First-principles data

Within PBE, SnC (space group P63mc) is found to have a volume of 16.4 Å³/atom.
Within vdW-DF2, IrRuO4 (space group Cmmm) is found to have a volume of 11.5 Å³/atom.
Within MACE-MPA-0 (machine-learned potential), Pd3Mg (space group Cmmm) (-3.6% uniaxial strain along [001]) is found to have a volume of 15.6 Å³/atom.
MnFe2Pt4Ni5 (space group P4mm) (-1.5% uniaxial strain along [001]) was studied in PET-OMat-S (machine-learned potential), where its volume equals 12.7 Å³/atom.
Within r²SCAN, rock-salt ZnTe is found to have a volume of 23.6 Å³/atom. Measurements on ZnTe (F-43m) find a volume of 28.22 Å³/atom (diffraction).
GaAlPAs (space group Pmm2) (-0.8% uniaxial strain along [010]) was studied in GFN1-xTB (tight binding), where its volume equals 22.1 Å³/atom.
BaBi2HfO6 (space group R32) was studied in MACE-MPA-0 (machine-learned potential), where its volume equals 17.2 Å³/atom.
β-Ge3N4 (+3% uniaxial strain along [0001]) was studied in PBEsol, where its volume equals 12.8 Å³/atom.
Within LDA, AlCr3N (space group Pm-3m) is found to have a volume of 10.5 Å³/atom.
Within MACE-MPA-0 (machine-learned potential), AlBiSc2O6 (space group Cm) is found to have a volume of 12.1 Å³/atom.
TaVO4 (space group Cmmm) was studied in PBE, where its volume equals 11.3 Å³/atom.
CoPt2Fe (space group P4/mmm) was studied in PBEsol, where its volume equals 13.2 Å³/atom.
AlInO3 (space group R-3c) was studied in MACE-MPA-0+D3(BJ) (machine-learned potential), where its volume equals 10.0 Å³/atom.
Within PET-OMAD-S (machine-learned potential), Pb2AsTaO6 (space group Amm2) (-2% uniaxial strain along [001]) is found to have a volume of 14.3 Å³/atom.
YSc4B2N7 (space group Cm) was studied in PBE, where its volume equals 12.1 Å³/atom.
Within PBE+D3(BJ), ordered AlSe0.75S0.25 (space group P3m1) is found to have a volume of 23.7 Å³/atom.
Within LDA, ordered Ge0.5Si0.5O2 (space group I41md) is found to have a volume of 8.4 Å³/atom.
Sn4PbGeTe6 (space group C2/m) was studied in r²SCAN, where its volume equals 31.8 Å³/atom.
Zn2SeTe (space group R3m) (+2.4% biaxial strain in the (0001) plane) was studied in Stillinger-Weber (force field), where its volume equals 26.3 Å³/atom.
GePbCSn (space group Pmm2) (at 4.5 GPa) was studied in SevenNet-0 (machine-learned potential) (remark: doubtful: it relaxed to a cell whose proportions differ from the given one's by over 8%), where its volume equals 22.5 Å³/atom.
ScGaCaN2 (space group R3m) was studied in PET-MAD-S 1.6 (machine-learned potential), where its volume equals 14.1 Å³/atom.
InGa2PAs2 (space group P3m1) (+1% uniaxial strain along [11-20]) was studied in PET-OMat-S (machine-learned potential), where its volume equals 24.9 Å³/atom.
rock-salt ScN (space group Fm-3m) (-0.75% biaxial strain in the (001) plane) was studied in SCAN, where its volume equals 11.2 Å³/atom. In experiments on unstrained ScN (Fm-3m), the volume is 10.94 Å³/atom (diffraction).
Within PBE, NdGeSi (space group Imma) (-3% biaxial strain in the (001) plane) is found to have a volume of 21.3 Å³/atom.